Computed values

crystal & symmetry & case & method & remark & result & lab value \\
\hline
ZnAl4As4Se & R3m & - & PBEsol & - & CBM effective mass 0.34 m_0 & - \\
La1 Mo1 N3 & Ama2 & - & HSE06 & - & calculated energy band gap 1.8 eV & - \\
KMgCuO2 & P2/c & - & DD-PBE0 & - & calculated minimum direct band gap 3.781 eV & - \\
beta-vanadium pentoxide & - & +2% uniaxial strain along [010] & MACE-MPA-0+D3(BJ) (machine-learned potential) & - & average volume per atom 12 Å^3/atom & unstrained V2O5 (Pmmn): volume = 12.91 Å³/atom (diffraction) \\
Au1 Ni2 Sn1 & F$\bar{4}$3m & - & PBEsol & - & average volume per atom 15 Å^3/atom & - \\
NiGaF5 & Immm & - & MACE-MPA-0 (machine-learned potential) & - & average volume per atom 13 Å^3/atom & - \\
Ru1 Se1 Te1 Zr6 & P$\bar{6}$ & - & PET-OMat-S (machine-learned potential) & - & formation energy -0.6 eV per atom & - \\
Ga2TeS & P3m1 & P3m1 order with 17% unlike pairs & PBEsol+D3(BJ) & doubtful: it includes the strain energy of another functional's geometry & ΔE relative to the P63mc configuration -0.511 meV atom⁻¹ & - \\